{"compound": "FeMnNi6", "space_group": "P4/mmm", "system": "under uniaxial strain of -0.8% in the [001] direction", "method": "MEAM (force field)", "strain energy [meV per atom]": 0.363, "axial stress under uniaxial loading (tensile positive) [GPa]": -1.284}
{"compound": "CrN3NbZr", "space_group": "Imm2", "method": "PBE", "E_f [eV per atom]": -1.11}
{"compound": "Al5InP6", "space_group": "P31m", "method": "r2SCAN", "volume per atom [Å³/atom]": 21.3}
{"compound": "Li2MgSn", "space_group": "P63/mmc", "method": "r2SCAN", "E_f [eV per atom]": -0.36}
{"compound": "S3SeSnTi", "space_group": "P3m1", "method": "vdW-DF2", "calculated lowest direct bandgap [eV]": 0.222}
{"compound": "Al6TiW", "space_group": "P4/mmm", "method": "PBE", "volume per atom [Å³/atom]": 15.4}
{"compound": "NiAg", "space_group": "R-3m", "system": "at 1.5 GPa", "method": "PET-OMat-S (machine-learned potential)", "lowest zone-center optical phonon frequency (negative if imaginary) [cm⁻¹]": 110.1}
{"compound": "As2CoLi2Mn", "space_group": "P-4m2", "system": "under uniaxial strain of +1.6% in the [100] direction", "method": "MACE-MPA-0 (machine-learned potential)", "volume per atom [Å³/atom]": 15.1}
{"compound": "Sc3GaAlN5", "space_group": "I4mm", "method": "PBEsol", "remark": "doubtful: the gap is so narrow that the bands may be inverted", "conduction-band effective mass [mₑ]": 0.20}
{"compound": "tetragonal SiS2", "space_group": "I-42d", "system": "-0.75% biaxial strain in the (001) plane", "method": "PBE+D3(BJ)", "lowest zone-center optical phonon frequency (negative if imaginary) [cm⁻¹]": 133.6}
{"compound": "PbTi2HfO6", "space_group": "R32", "method": "PBE", "DOS within ~0.2 eV of EF [states/eV per atom]": 0.448, "electron spin polarization in an energy window around EF [%]": 52.55, "largest on-site spin moment [μ_B]": 0.673}
{"compound": "manganese titanate-I", "system": "under +2.25% shear between [1-100] and [11-20]", "method": "PET-OMat-S (machine-learned potential)", "strain energy [meV per atom]": 1.275, "τ [GPa]": 1.594}
{"compound": "Mg5O6Zn", "space_group": "P-3m1", "method": "LDA", "volume per atom [Å³/atom]": 9.1}
{"compound": "Bi2O6PbSn", "space_group": "Pmm2", "method": "PBEsol", "E_f [eV per atom]": -1.21}
{"compound": "Na8InHg3Pb4", "space_group": "P-6m2", "method": "PBEsol", "remark": "doubtful: it includes the strain energy of another functional's geometry", "E_f [eV per atom]": -0.16}
{"compound": "ordered Hf0.25Zr0.75O2", "space_group": "P-4m2", "method": "PBEsol", "conduction-band effective mass [mₑ]": 0.82}
{"compound": "TiB", "space_group": "Pnma", "system": "+1% biaxial strain in the (001) plane", "method": "PET-MAD-S 1.6 (machine-learned potential)", "strain energy [meV per atom]": 2.723, "average in-plane stress (tensile positive) [GPa]": 4.038}
{"compound": "Fe2Ni9Pt", "space_group": "P4/mmm", "system": "(100) biaxial strain, ε∥ = +4.5%, ε⊥ = 0", "method": "EAM (force field)", "strain energy [meV per atom]": 45.01, "average in-plane stress (tensile positive) [GPa]": 12.48}
{"compound": "HfZrO4", "space_group": "Pmmn", "method": "LDA", "maximum first-shell bond length around zirconium [Å]": 2.324}
{"compound": "Au2CdCo4Li", "space_group": "Pmmm", "method": "PET-OMat-S (machine-learned potential)", "volume per atom [Å³/atom]": 14.4}
{"compound": "MnZn3", "space_group": "P4/mmm", "system": "(001) biaxial strain, ε∥ = +1.6%, ε⊥ = 0", "method": "PBEsol", "net spin moment [μ_B/atom]": 0.00}
{"compound": "CdSb2Ti", "space_group": "P3m1", "system": "lattice parameters set to CdZrSb2 values", "method": "SCAN", "remark": "doubtful", "DOS within ~0.2 eV of EF [states/eV per atom]": 0.420}
{"compound": "Pr2O3 (praseodymium(III) oxide)", "space_group": "P-3m1", "system": "under uniaxial strain of +3% in the [1-100] direction", "method": "SevenNet-0 (machine-learned potential)", "strain energy [meV per atom]": 2.635, "axial stress under uniaxial loading (tensile positive) [GPa]": 1.697}
{"compound": "ordered AlSe0.625S0.375", "space_group": "Pm", "system": "(001) biaxial strain, ε = +2.4%", "method": "HSE06@PBE", "calculated band gap [eV]": 1.72}
{"compound": "GaLiP2Sr", "space_group": "I-4m2", "method": "RPBE", "E_f [eV per atom]": -0.75}
{"compound": "HfSiO4 (hafnium silicate)", "space_group": "Cmmm", "system": "under uniaxial strain of -1.5% in the [001] direction", "method": "PBE", "volume per atom [Å³/atom]": 10.3, "measured": "unstrained HfSiO4 (I41/amd): volume 10.73 Å³/atom (diffraction)"}
{"compound": "AuSScSe", "space_group": "Pmm2", "method": "LDA", "calculated band gap [eV]": 0.53}
{"compound": "CaMg4Y", "space_group": "P-6m2", "system": "+1.6% biaxial strain in the (0001) plane, other dimensions held", "method": "PBEsol", "calculated band gap [eV]": 0.00}
{"compound": "Ba3O9Pb2Zr", "space_group": "P-3m1", "system": "lattice parameters set to Ba3ZrTi2O9 values", "method": "HSE06", "calculated band gap [eV]": 3.64}
{"compound": "Bi2Te3", "system": "sheet", "method": "HSE06", "ionisation energy [eV]": 5.75}
{"compound": "ordered Zn0.5Hg0.5S", "space_group": "P4/mmm", "method": "PET-MAD-S 1.6 (machine-learned potential)", "C44 [GPa]": 35.87}
{"compound": "Co6TiW", "space_group": "P-6m2", "method": "PET-OMat-S (machine-learned potential)", "C44 [GPa]": 99.20}